First-principles data

With HISS, we obtain for the Y2RhAl4Ge2(100) surface (I4/mmm) (8.3 Å film) (remark: doubtful: it includes the strain energy of another functional's geometry) a surface formation energy of 1.45 J m⁻².
With HSE06, we obtain for a neutral Au vacancy in Zr2AuAl3 (R-3m) (48-atom cell) a density of states within about 0.4 eV of the Fermi energy of 0.584 states/eV per atom.
With rev-vdW-DF2, we obtain for PdPtIn2F12 (C2/m) a cell volume per atom of 14.4 Å³/atom.
With r²SCAN, we obtain for a neutral V-on-Ru antisite in V6RuPd (Pm-3) (32-atom cell, from the pure elements) a defect formation enthalpy ΔHf of 1.06 eV.
Calculations on AcHO2 (P2_1/m) with MACE-MPA-0 (machine-learned potential) yield a bulk modulus K of 78 GPa.
With MACE-MPA-0 (machine-learned potential), we obtain for the fluorite NpO2(110) surface (9.4 Å film) a surface formation energy of 1.28 J m⁻².
With MS2, we obtain for the point defect Pd_Ta in Ta2O5 (Cmmm) (25% Pd) a total magnetic moment per cell of 1 μB and a max. atomic spin moment ms of 0.283 μB.
Calculations on the point defect Mg_Sr (4-fold site) in SrHfO3 (Cmcm) (1 in 8) with LDA (remark: doubtful: it includes the strain energy of another functional's geometry) yield a substitutional energy of 2.00 eV.
With TASK, we obtain for CoNi6Cu (P4/mmm) a density of states within about 0.4 eV of the Fermi energy of 1.035 states/eV per atom, a spin polarization near EF of -74.89 % and a max. atomic spin moment ms of 2.099 μB.
Calculations on Ti substituting for Zr (6-fold site) in Zr10FeSb5 (C2) (1 in 20) with SevenNet-l3i5 (machine-learned potential) yield a substitutional energy of -0.06 eV.
With r²SCAN, we obtain for the Ca3Ag2(100) surface (P4/mbm) (12.0 Å film) a density of states within about 0.2 eV of the Fermi energy of 0.647 states/eV per atom.
Calculations on the Ti3In(110) surface (Fm-3m) (6.9 Å film) with v2-sregTM (remark: doubtful: the cell's symmetry or starting geometry may have kept it from a lower structure) yield a max. atomic spin moment ms of 1.197 μB.
Calculations on the (010) surface of ScCoTiSi2 (C2/m) (5.8 Å film) with MACE-MPA-0 (machine-learned potential) yield a surface formation energy of 2.06 J m⁻².
Calculations on the point defect W_Mo in Nb3MoRu (C2/c) (1 in 6) with r²SCAN yield a cell parameter a of 4.527 Å, a lattice constant b of 16.21 Å, a unit cell dimension c of 4.519 Å, an average bond length at the dopant site (8 nearest neighbors) of 2.767 Å and a ΔV/V (per-atom volumes) of 0.074 %.
Calculations on the EuCuOSe(100) surface (P4/nmm) (3.9 Å film) with HSE06 (remark: doubtful: it includes the strain energy of another functional's geometry) yield a surface formation energy of 0.64 J m⁻².
Calculations on the point defect Ti_Cr in Nb3Cr (Fm-3m) (1 in 8) with r²SCAN yield a density of states within about 0.4 eV of the Fermi energy of 1.260 states/eV per atom.
Calculations on Ca2BN2F (Pnma) with PBEsol yield a cell volume per atom of 13.6 Å³/atom. Measurements on it find a volume of 13.91 Å³/atom (diffraction).
With GW (G₀W₀@r2SCAN), we obtain for an isolated sheet of TlAu3O6 (C2/m) (1 layer) a calculated VBM–CBM gap of 3.81 eV.
Calculations on a neutral Ga-on-Mg antisite in Ba2Mg2Ga (C2/c) (40-atom cell, from the pure elements) with r2SCAN+SOC (remark: doubtful: it includes the strain energy of another functional's geometry) yield a defect formation enthalpy ΔHf of -0.69 eV.
Calculations on a neutral Ni vacancy in MoNiCu (P-6m2) (36-atom cell, from the pure elements) with HSE06 (remark: doubtful: it includes the strain energy of another functional's geometry) yield a defect formation enthalpy ΔHf of 2.22 eV.
With r²SCAN, we obtain for the point defect Pb_Mg in MgRh2Bi4 (R-3m) (1 in 4) a cell parameter a of 4.592 Å, a unit cell dimension c of 28.61 Å, an average bond length at the dopant site (8 nearest neighbors) of 3.093 Å and a ΔV/V (per-atom volumes) of 1.836 %.
Calculations on the point defect Mo_Nb in Nb8Fe2PdSb4 (C2) (1 in 16) with mTASK yield a density of states within about 0.4 eV of the Fermi energy of 0.639 states/eV per atom.
Calculations on the point defect V_Y (q = 0) in YAgZrS4 (Imma) (28-atom cell, from the pure elements) with PET-OMAD-S (machine-learned potential) yield a defect formation enthalpy ΔHf of 8.97 eV.
Calculations on the point defect Cu_Al (q = 0) (next to 8 Al, 1 Mo and 3 Ta) in TaMoCuAl8 (Cm) (33-atom cell) with LDA yield a density of states within about 0.4 eV of the Fermi energy of 0.291 states/eV per atom.
With PBEsol+DMFT, we obtain for Hf2Co6B (P4/mmm) a highest long-lived on-site d-electron moment in the paramagnetic (PM) phase of 0.317 μB and a largest unscreened (instantaneous) d-shell local moment of 1.446 μB.
Calculations on Sc3As2S (Immm) with HSE03 yield a calculated VBM–CBM gap of 0.00 eV.
Calculations on the point defect Sc_Sn in orthorhombic Cd2SnO4 (1 in 4) with r2SCAN+D3(BJ) yield a total magnetic moment per cell of 1 μB and a max. atomic spin moment ms of 0.138 μB.
With HSE06, we obtain for a neutral Al interstitial in RhCo2Al4 (R-3m) (28-atom cell) a density of states within about 0.4 eV of the Fermi energy of 0.240 states/eV per atom.
With PBEsol, we obtain for the Sc2Se3(010) surface (P2_1/m) (9.5 Å film) a calculated VBM–CBM gap of 1.20 eV. Measurements on bulk Sc2Se3 (Fddd) find a band gap of 2.13 eV.
With r2SCAN+D3(BJ)-ATM, we obtain for Zr3Au3Cu2 (P-62m) a calculated VBM–CBM gap of 0.00 eV.
With optB86b-vdW, we obtain for Pt substituting for Pd in Ca2PdCuP2 (P-6m2) (1 in 4) (remark: doubtful) a density of states within about 0.4 eV of the Fermi energy of 0.280 states/eV per atom.
Calculations on the point defect Co_Cu in Cu6GaO8 (I4/mmm) (1 in 12) with HSE12s (remark: doubtful: the cell isn't fully relaxed) yield a density of states within about 0.4 eV of the Fermi energy of 0.000 states/eV per atom, a total magnetic moment per cell of 4 μB and a max. atomic spin moment ms of 1.846 μB.